MgZnSnO$_4$ (P4$_1$22, No. 91) by HSE06 hybrid DFT => theoretical direct band gap 4.22 eV
Sc$_2$AgZn$_{16}$(11$\bar{2}$0) surface (R3m, No. 160) by r2SCAN meta-GGA => surface energy σ 1.20 J/m²
SrMgCo(PO$_4$)$_2$ (P$\bar{1}$, No. 2) by r2SCAN+U => net magnetization 0.00 μB/atom
Bi$_{31}$CrO$_{32}$Se$_{16}$ (Cmm2, No. 35) by r2SCAN meta-GGA (remark: the magnetic order is undecided) => net magnetization 0.04 μB/atom
Tl$_2$HgSnSe$_4$(110) surface (I$\bar{4}$2m, No. 121) by r2SCAN+rVV10 (remark: about 1.0 eV more on a face of like energy) => depth of the conduction band minimum below the vacuum level in semilocal DFT 3.59 eV, semilocal ionization energy 4.40 eV
Ti6Ga2C (P4/mmm) by r2SCAN meta-GGA => mass per unit volume 5.34 g/cm^3, energy relative to competing phases 36 meV/atom, energy of cohesion 5.14 eV atom⁻¹, density of states at the Fermi energy 0.70 per eV per atom
Fe$_2$HfAl (Fm$\bar{3}$m, No. 225) by r2SCAN meta-GGA => volume 14.4 Å³/atom
BaMg15Cd8Te8Se16 (P1), (-111) surface by r2SCAN meta-GGA => surface energy σ 0.37 J/m²
La$_{16}$TcO$_{16}$Se$_3$S$_8$ (Cm, No. 8) by r2SCAN meta-GGA => site magnetic moment (max.) 1.89 μ_B, magnetic polarization J 0.00 T, ferromagnetic stabilization energy relative to the lowest competing magnetic order -2 meV per magnetic atom
CuPt2Te6 (P-31m) by r2SCAN+D4 => bulk modulus K 59 GPa
hexagonal zinc indium sulfide (P6$_3$mc, No. 186) by HSE06 hybrid DFT => theoretical energy band gap 1.08 eV; vs experiment: band gap 2.5 eV (hexagonal, powder, 300 K, UV-Vis diffuse reflectance)
CaB2C6 (Cmmm) by r2SCAN meta-GGA => mass per unit volume 2.15 g/cm^3, energy relative to competing phases 26 meV/atom, energy of cohesion 6.91 eV atom⁻¹, density of states at the Fermi energy 0.00 per eV per atom
Rb$_2$CuVS$_4$ (Fddd, No. 70) by r2SCAN meta-GGA => net magnetization 0.00 μB/atom
BaPd$_4$P$_2$(101) surface (P4$_2$/mnm, No. 136) by RPBE => H adsorption energy (RPBE) -0.26 eV
hexagonal FeInO3 (P63/mmc), start: r²SCAN by DFT (r2SCAN) => E$_g$ (r2SCAN starting point of G0W0) 1.32 eV
Ga$_4$SnSb$_2$Te (I$\bar{4}$2m, No. 121) by r2SCAN meta-GGA => volume 29.4 Å³/atom
LaPtSn (P-62m) by r2SCAN meta-GGA => ΔH$_f$ -1.16 eV atom⁻¹
Mg2CdTe3 (Cc) by r2SCANh => theoretical direct band gap 2.89 eV, theoretical energy gap including spin-orbit interaction 2.62 eV, mass per unit volume 4.41 g/cm^3, energy relative to competing phases 3 meV/atom
Zn$_4$BeS$_5$ (I$\bar{4}$m2, No. 119) by r2SCAN meta-GGA => ΔH$_f$ -1.01 eV atom⁻¹
Be2PN3 (Cmc21) by r2SCAN meta-GGA => ΔH$_f$ -1.16 eV atom⁻¹
RbScCl3 (P63/mmc) by r2SCAN+rVV10 => volume 26.2 Å³/atom
face-centered cubic lanthanum by RPBE => CH$_3$ adsorption energy (RPBE) 0.32 eV
Be$_2$SeS (P$\bar{4}$m2, No. 115) by r2SCANh => volume 15.7 Å³/atom
NbCuSi (P4/nmm, No. 129) by r2SCAN meta-GGA => G-modulus 108 GPa, Young's modulus E 275 GPa